Computed values

As measured, MgTiO3 (R-3) has a formation enthalpy of -1570 kJ/mol (298 K, Kubaschewski's thermochemical tables). Within HSE06 hybrid DFT, orthorhombic perovskite magnesium titanate is found to have a formation energy per atom of -3.06 eV atom⁻¹.
Within SevenNet-l3i5 (machine-learned potential), BaPbHf₂O₆ in Imm2 is found to have a formation energy per atom of -2.97 eV atom⁻¹.
GaAl₂As₃ in Cmc2₁ was studied in DFT (PBEsol), where its formation energy per atom equals -0.38 eV atom⁻¹.
Cd₄LaLi in Pmma was studied in DFT (PBEsol), where its formation energy per atom equals -0.25 eV atom⁻¹.
Within r2SCAN+D3(BJ), InBNP in Cm is found to have a formation energy per atom of 0.09 eV atom⁻¹.
Within rVV10, In₈TeS₂Se₅ in Pm is found to have a formation energy per atom of -0.48 eV atom⁻¹.
Within PET-OMat-S+D3(BJ) (machine-learned potential), Hf₅SSe₉ in Cm is found to have a formation energy per atom of -1.38 eV atom⁻¹.
Within DFT (PBEsol), CsGeBiBr₆ in P312 is found to have a formation energy per atom of -1.08 eV atom⁻¹.
Within r2SCAN meta-GGA, SrCuSn₂ in Cmcm is found to have a formation energy per atom of -0.47 eV atom⁻¹.
Within SCAN, Li₂CaZrAs₄ in P4mm (remark: doubtful: it includes the strain energy of another functional's geometry) is found to have a formation energy per atom of -0.93 eV atom⁻¹.
Within DFT (PBEsol), In₄BNP₄ in Cm is found to have a formation energy per atom of -0.05 eV atom⁻¹.
InGa₂Al₂P₅ in Cm was studied in MS0 (remark: doubtful: it includes the strain energy of another functional's geometry), where its formation energy per atom equals -0.54 eV atom⁻¹.
Within MACE-MPA-0 (machine-learned potential), Zn₁₀STe₉ in Cm is found to have a formation energy per atom of -0.51 eV atom⁻¹.
Within SG4, Ti₂TaNbC₃ in R3m (remark: doubtful: it includes the strain energy of another functional's geometry) is found to have a formation energy per atom of -0.74 eV atom⁻¹.
Within PET-OMat-S (machine-learned potential), Y2MnSeS3 in R-3m is found to have a formation energy per atom of -1.62 eV atom⁻¹.
Pd₆Sb₂P in P6̄2m was studied in r2SCAN meta-GGA, where its formation energy per atom equals -0.42 eV atom⁻¹.
Within PET-OMat-S (machine-learned potential), Sr₃Au₆Zn₃Al₂Ga in F222 is found to have a formation energy per atom of -0.59 eV atom⁻¹.
Within r2SCAN meta-GGA, Ge₃Si₄C₃ in Cm is found to have a formation energy per atom of 0.23 eV atom⁻¹.
Zr₂BN in Cmcm was studied in HSE06 hybrid DFT (remark: doubtful: it includes the strain energy of another functional's geometry), where its formation energy per atom equals -1.35 eV atom⁻¹.
Within HSE06 hybrid DFT, Ag₂CdSiS₂Se₂ in Fmm2 is found to have a formation energy per atom of -0.52 eV atom⁻¹.
Within DFT (PBEsol), BaPd₂Au in R3̄m is found to have a formation energy per atom of -0.48 eV atom⁻¹.
YbPdIr in Imma was studied in DFT (PBEsol) (remark: doubtful: two programs disagree under PBEsol), where its formation energy per atom equals -0.59 eV atom⁻¹.
Within DFT (PBEsol), AgInSiSe₄ in I4̄ is found to have a formation energy per atom of -0.41 eV atom⁻¹.
Within HSE06 hybrid DFT, La₃PdGe₃ in Imm2 (remark: doubtful: it includes the strain energy of another functional's geometry) is found to have a formation energy per atom of -0.99 eV atom⁻¹.
Within DFT-LDA, Ru4IrCo9 in P3m1 is found to have a formation energy per atom of 0.11 eV atom⁻¹.
Ba₃SrTaNbO₉ in P3m1 was studied in DFT (PBEsol), where its formation energy per atom equals -3.06 eV atom⁻¹.
Within r2SCAN meta-GGA, Pd₈InSn₂ in Immm is found to have a formation energy per atom of -0.50 eV atom⁻¹.
Within PET-OMat-S+D3(BJ) (machine-learned potential), Ca2Bi2Te3SeBr2 in Cm is found to have a formation energy per atom of -1.10 eV atom⁻¹.
Hf₂GaN in P6₃/mmc was studied in r2SCAN+SOC (remark: doubtful: it includes the strain energy of another functional's geometry), where its formation energy per atom equals -1.22 eV atom⁻¹.
Within r2SCAN+SOC, SrCd₂Ge₂ in I4/mmm is found to have a formation energy per atom of -0.36 eV atom⁻¹.
Within rev-vdW-DF2, HfTaNb₂S₈ in C2/m (remark: doubtful: it includes the strain energy of another functional's geometry) is found to have a formation energy per atom of -1.39 eV atom⁻¹.
Zr₂Ir₆B in Fm3̄m was studied in mBEEF, where its formation energy per atom equals -0.85 eV atom⁻¹.